{"formula": "cadmium orthostannate (110)", "sg": "C2/m, #12", "case": "d_slab = 12.5 Å", "xc": "r2SCAN", "ionization energy [eV]": 6.57}
{"formula": "KLiHgF6 (11-20)", "sg": "P312, #149", "case": "d_slab = 5.4 Å", "xc": "PBEsol", "surface energy per unit area [J/m^2]": 0.18}
{"formula": "alpha-zinc orthovanadate", "case": "silver substitutional on zinc (Ag_Zn) (site 2 of 2), 1/6 substitution", "xc": "HSE06", "computed maximum gap around the Fermi energy [eV]": 1.876, "computed occupied-unoccupied gap [eV]": 1.876, "total spin magnetic moment of the cell [μB]": 1, "largest single-site spin moment (m_max) [μB]": 0.542, "expt.": "undoped Zn3V2O8 (Cmce): band gap = 2.96 eV (powder, UV-vis absorption edge with integrating sphere)"}
{"formula": "MgScNiCu", "sg": "F-43m, #216", "case": "hafnium substitutional on scandium (HfSc), 1/8 substitution", "xc": "HSE06", "substitution energy [eV]": 0.23}
{"formula": "Ti2Ni3Cu (11-20)", "sg": "P-3m1, #164", "case": "d_slab = 4.1 Å", "xc": "LDA", "density of states within about 0.2 eV of the Fermi energy [states/eV per atom]": 0.954}
{"formula": "SnGe4S2Te3", "sg": "Cm, #8", "case": "oxygen substitutional on sulfur (OS) (3-fold site), 1/6 substitution", "xc": "HSEsol", "remark": "doubtful: the cells may differ in a second way, such as a distortion that only some of them made, so their differences needn't come from the stated change", "computed maximum gap around the Fermi energy [eV]": 1.068, "computed occupied-unoccupied gap [eV]": 1.068}
{"formula": "Nb2Te3 (010)", "sg": "P21/m, #11", "case": "d_slab = 3.6 Å", "xc": "PET-OMAD-S (machine-learned potential)", "surface energy per unit area [J/m^2]": 0.76}
{"formula": "Sc8Cd3Ag", "sg": "C2/m, #12", "xc": "LDA", "remark": "doubtful: it includes the strain energy of another functional's geometry", "ΔH_mix relative to Sc2Cd (I4/mmm) and Sc2Ag (I4/mmm) [meV/atom]": 12.71}
{"formula": "V2RhGa (100)", "sg": "I4/mmm, #139", "case": "d_slab = 6.2 Å", "xc": "HSEsol", "remark": "doubtful: it includes the strain energy of another functional's geometry", "surface energy per unit area [J/m^2]": 2.73}
{"formula": "HfZr3Ti4Mn4Ru4", "sg": "P-43m, #215", "xc": "r2SCAN", "remark": "doubtful", "magnetization M [μ_B/atom]": 0.20}
{"formula": "TiO", "sg": "P-62m", "case": "Ce substituting for Ti (6-fold site), 11.1% Ce", "xc": "PBEsol", "remark": "doubtful: the average over energy may be far from the value at the Fermi level itself, and can even change the other way", "density of states within about 0.4 eV of the Fermi energy [states/eV per atom]": 0.618}
{"formula": "Y2SbTe (11-20)", "sg": "R-3m, #166", "case": "d_slab = 8.6 Å", "xc": "r2SCAN", "average nearest-neighbor distance [angstrom]": 3.018, "z_max − z_min of the slab's atomic positions [angstrom]": 7.050, "shortest interatomic distance [angstrom]": 2.938}
{"formula": "ZrNiGe (11-20)", "sg": "P63mc, #186", "case": "d_slab = 8.1 Å", "xc": "HSE06", "density of states within about 0.2 eV of the Fermi energy [states/eV per atom]": 0.272}
{"formula": "PdNi2 (0001)", "sg": "P-3m1, #164", "case": "d_slab = 12.4 Å", "xc": "r2SCAN", "average nearest-neighbor distance [angstrom]": 2.492, "z_max − z_min of the slab's atomic positions [angstrom]": 10.02, "shortest interatomic distance [angstrom]": 2.440}
{"formula": "V3Al", "sg": "Pm-3n, #223", "case": "chromium substitutional on aluminum (Cr_Al), 1/8 substitution", "xc": "BEEF-vdW", "density of states within about 0.4 eV of the Fermi energy [states/eV per atom]": 1.381, "total spin magnetic moment of the cell [μB]": 0.004, "largest single-site spin moment (m_max) [μB]": 0.001}
{"formula": "FrRb2Ag3Sb2", "sg": "R-3m, #166", "case": "neutral antimony antisite on the silver site (SbAg), vs. pure elements, 32 atoms/cell", "xc": "HSE06", "remark": "doubtful: it includes the strain energy of another functional's geometry", "E_form [eV]": 1.44}
{"formula": "Y8Si3Te4Se", "sg": "R-3m, #166", "case": "neutral carbon interstitial defect (C_i), vs. pure elements, 32 atoms/cell", "xc": "PET-MAD-S 1.6 (machine-learned potential)", "E_form [eV]": 1.65}
{"formula": "ordered GaP0.75As0.25", "sg": "P2221, #17", "case": "neutral phosphorus antisite on the arsenic site (PAs), vs. pure elements, 32 atoms/cell", "xc": "optB88-vdW", "remark": "doubtful: it includes the strain energy of another functional's geometry", "E_form [eV]": -0.28}
{"formula": "HfTaMn2", "sg": "P4/mmm", "case": "(110) surface, 6.5 Å film", "xc": "PBEsol", "surface energy per unit area [J/m^2]": 2.77}
{"formula": "PbSn2S3", "sg": "P-1, #2", "case": "neutral tin antisite on the lead site (SnPb), 36-atom simulation cell", "xc": "HSE06", "computed maximum gap around the Fermi energy [eV]": 1.429, "computed occupied-unoccupied gap [eV]": 1.429}
{"formula": "Ga5Al2As6Sb", "sg": "Cm, #8", "case": "neutral gallium antisite on the aluminum site (GaAl) (next to 4 As), vs. pure elements, 42 atoms/cell", "xc": "mBEEF", "remark": "doubtful: it includes the strain energy of another functional's geometry", "E_form [eV]": 0.50}
{"formula": "NiIn5", "sg": "I4/mcm, #140", "case": "neutral indium monovacancy (VIn) (10-fold site), 24-atom simulation cell", "xc": "r2SCAN+rVV10", "remark": "doubtful", "density of states within about 0.4 eV of the Fermi energy [states/eV per atom]": 0.425}
{"formula": "rutile-type ruthenium oxide", "case": "sulfur substitutional on oxygen (SO), 1/16 substitution", "xc": "HSE06", "density of states within about 0.4 eV of the Fermi energy [states/eV per atom]": 0.253}
{"formula": "CsO4Br (001)", "sg": "I41/amd, #141", "case": "d_slab = 11.1 Å", "xc": "HSE06", "computed Eg (direct) [eV]": 5.962}
{"formula": "TlIn3Sc4O8", "sg": "Pm, #6", "xc": "PBEsol", "ΔH_mix relative to TlScO2 (Ima2) and InScO2 (Ima2) [meV/atom]": -0.377}
{"formula": "NiZn2Al6 (10-10)", "sg": "P-62m, #189", "case": "d_slab = 6.0 Å", "xc": "LDA", "density of states within about 0.2 eV of the Fermi energy [states/eV per atom]": 0.376}
{"formula": "LaRhGe (010)", "sg": "C2/m, #12", "case": "d_slab = 8.8 Å", "xc": "TM", "density of states within about 0.2 eV of the Fermi energy [states/eV per atom]": 0.791}
{"formula": "InAl2BP4", "sg": "Pm, #6", "xc": "HSE06", "computed maximum gap around the Fermi energy [eV]": 1.274, "computed occupied-unoccupied gap [eV]": 1.274}
{"formula": "TaIr5 (100)", "sg": "Cmmm, #65", "case": "d_slab = 7.7 Å", "xc": "r2SCAN", "average nearest-neighbor distance [angstrom]": 2.641, "z_max − z_min of the slab's atomic positions [angstrom]": 5.737, "shortest interatomic distance [angstrom]": 2.616}
{"formula": "scheelite-type scandium vanadate (001)", "case": "d_slab = 5.3 Å", "xc": "HISS", "electron affinity [eV]": 4.21}
{"formula": "CV2", "sg": "P-3m1, #164", "case": "rhenium substitutional on vanadium (Re_V), 1/18 substitution", "xc": "BEEF-vdW", "remark": "doubtful: it includes the strain energy of another functional's geometry", "substitution energy [eV]": 0.42}
{"formula": "orthorhombic strontium stannate", "sg": "Pnma, #62", "case": "bismuth substitutional on tin (BiSn), 1/8 substitution", "xc": "DD-r2SCANH", "computed occupied-unoccupied gap [eV]": 1.428, "total spin magnetic moment of the cell [μB]": 1, "largest single-site spin moment (m_max) [μB]": 0.181}